* Al3NAs2 (No. 156): PET-MAD-S 1.6 (machine-learned potential) formation energy -0.5 eV atom⁻¹
* ordered GaSe0.625S0.375 (No. 156): PBE+D3(BJ) formation energy -0.6 eV atom⁻¹
* ordered Mg0.5Zn0.5O (No. 122): LDA formation energy -2.3 eV atom⁻¹
* ZrVSe4 (No. 123): PW91 (remark: doubtful: it includes the strain energy of another functional's geometry) formation energy -0.7 eV atom⁻¹
* ZrSeTe, isolated sheet: PET-OMat-S (machine-learned potential) formation energy -1.1 eV atom⁻¹
* B2 IrAl (No. 221): GGA-PBEsol formation energy -0.9 eV atom⁻¹; vs measured: formation enthalpy = -185 kJ/mol (give or take 0.018, by direct synthesis calorimetry)
* Ge7Se6Te (C2/m): r²SCAN formation energy -0.1 eV atom⁻¹
* ordered InP0.6As0.4 (No. 160): r²SCAN (remark: doubtful: it includes the strain energy of another functional's geometry) formation energy -0.4 eV atom⁻¹
* high-temperature hexagonal CsCuCl3: PET-OMat-S (machine-learned potential) formation energy -1.3 eV atom⁻¹
* RbCdVF6 (No. 74): PBE+U formation energy -3.0 eV atom⁻¹
* PbSnTi2O6 (No. 123): GGA-PBEsol formation energy -2.3 eV atom⁻¹
* Zr2PtNiSi2 (No. 11): GGA-PBE (remark: doubtful: it includes the strain energy of another functional's geometry) formation energy -1.0 eV atom⁻¹
* LiCa2InO4 (No. 123): GGA-PBE formation energy -2.0 eV atom⁻¹
* NbSTe (P-6m2): GGA-PBEsol (remark: doubtful: it includes the strain energy of another functional's geometry) formation energy -0.8 eV atom⁻¹
* TiHfCN (No. 156): PET-OMat-S (machine-learned potential) formation energy -0.8 eV atom⁻¹
* AlB2-type MgB2 (P6/mmm): PET-OMAD-S (machine-learned potential) formation energy -0.1 eV atom⁻¹; vs measured: formation enthalpy = -13.3 kcal/mol (298 K)